{"formula": "Al1 B2 Ir2", "sg": "No. 139", "xc": "r2SCAN", "interband ε2 (3 eV)": 12, "interband ε2 (5 eV)": 11}
{"formula": "Tl3Sm2ErSe6", "sg": "C2/m", "xc": "HSE06", "remark": "4f levels left out", "calculated least direct gap [eV]": 2.22, "calculated band gap with spin-orbit coupling [eV]": 1.65, "calculated least direct gap with spin-orbit coupling [eV]": 2.04}
{"formula": "ScTaCoRu", "sg": "F-43m", "case": "99Ru Mössbauer spectrum", "xc": "r2SCAN", "isomer shift against Ru metal (Ru) [mm/s]": 0.22, "quadrupole coupling (Ru) [mm/s]": 0.00}
{"formula": "AlRhCl6", "sg": "C2", "xc": "HSE06", "calculated least direct gap [eV]": 3.54, "calculated band gap with spin-orbit coupling [eV]": 3.46}
{"formula": "ordered PtIn0.5Ga0.5", "sg": "No. 59", "xc": "r2SCAN", "remark": "elastically unstable", "elastic constant (C11) [GPa]": 178, "elastic constant (C12) [GPa]": 107, "elastic constant (C13) [GPa]": 126, "elastic constant (C22) [GPa]": 308, "elastic constant (C23) [GPa]": 96.4, "elastic constant (C33) [GPa]": 145}
{"formula": "Cu1 Ga1 Rh2 Sc4", "sg": "No. 166", "xc": "r2SCAN", "bulk modulus [GPa]": 118}
{"formula": "C4H12F3FeN2O4S", "sg": "No. 2", "experimental value": "volume 8.73 Å³/atom (293 K, diffraction)", "xc": "r2SCAN+rVV10", "volume [Å³/atom]": 8.3}
{"formula": "Sc2TiPd3", "sg": "Cmmm", "xc": "r2SCAN", "absorption of a small sphere in water (400 to 700 nm) [μm²/μm³]": 23, "absorption of a small sphere in water (700 to 1350 nm) [μm²/μm³]": 6.2}
{"formula": "C2 Fe1 Y1", "sg": "No. 38", "xc": "r2SCAN", "net magnetic moment [μB/atom]": 0.00}
{"formula": "C2 Hf4 In1 Te1", "sg": "No. 187", "xc": "r2SCAN", "mean Bader basin volume (Hf) [Å³]": 13.8, "mean Bader basin volume (In) [Å³]": 28.9, "mean Bader basin volume (C) [Å³]": 14.9, "mean Bader basin volume (Te) [Å³]": 26.8}
{"formula": "Ni3 O6 Pt1", "sg": "No. 14", "xc": "r2SCAN+U", "nearest neighbours (Ni–O) [Å]": 1.87, "nearest neighbours (Pt–O) [Å]": 1.96}
{"formula": "LaPdSiN", "sg": "P4/nmm", "xc": "r2SCAN", "mean interband ε2 from 800 to 2500 nm": 16}